First-principles data

Experiment gives Pt3Ta (Pmmn) a volume of 15.39 Å³/atom (diffraction). We ran HSE06 on Pt3Ta [P-6m2, hexagonal] and found that its volume per atom is 15.8 A^3/atom. We ran MACE-MPA-0+D3(BJ) (machine-learned potential) on an ultrathin sheet of GaInSe2 (bilayer, one layer rotated by 180°, Se directly above Se) and found that its bilayer binding energy is 0.160 J m⁻². When BaGaGePtSn [Amm2, orthorhombic] (m/n superlattice, m = 2, n = 2) is calculated with HSE06, the heat of formation is -0.73 eV/atom. We ran r2SCAN on Y3PdZn2 [P4/mmm] and found that its volume per atom is 22.2 A^3/atom. In experiments on BaO2 (I4/mmm), the formation enthalpy is -629.7 kJ/mol (298 K). We ran BEEF-vdW on tetragonal barium dioxide and found that its heat of formation is -2.01 eV/atom. We ran vdW-DF-C09 on LaCuHgAu [C2/m] (2 + 2 superlattice) (remark: doubtful: it includes the strain energy of another functional's geometry) and found that its heat of formation is -0.40 eV/atom. We ran PET-OMat-S+D3(BJ) (machine-learned potential) on BeAl2Te4 [I-4] and found that its bulk modulus is 40 GPa. We ran HSE06 on AgMgSc2 [Cmcm, orthorhombic] (remark: doubtful: it includes the strain energy of another functional's geometry) and found that its heat of formation is -0.17 eV/atom. We ran HSE06 on ORb [Cmce, orthorhombic] and found that its strong-absorption onset (α = 10 μm⁻¹) is 4.458 eV, its reflectivity at 589 nm is 5.811 %, its n(589 nm) is 1.635, its k at 589 nm is 0.000, its n(193 nm) is 1.704 and its k at 193 nm is 0.088. When K2SSeTl2 [P21/c, monoclinic] (m/n superlattice, m = 2, n = 2) is calculated with r2SCAN, the average distance between S and its 7 nearest neighbours is 3.123 angstrom and the average distance between Se and its 7 nearest neighbours is 3.199 angstrom. We ran r2SCAN+D3(BJ) on NbMoS4 [R-3m] (1 + 1 superlattice) and found that its density is 4.661 g/cm^3, its mean nearest-neighbour (NN) spacing is 2.443 angstrom, its a is 3.288 angstrom, its unit cell dimension c is 36.19 angstrom, its average distance between Nb and its 6 nearest neighbours is 2.458 angstrom and its average distance between Mo and its 6 nearest neighbours is 2.427 angstrom. When GeO4Si [P2221, orthorhombic] (m/n superlattice, m = 4, n = 4) is calculated with r2SCANh, the calculated bandgap is 5.74 eV.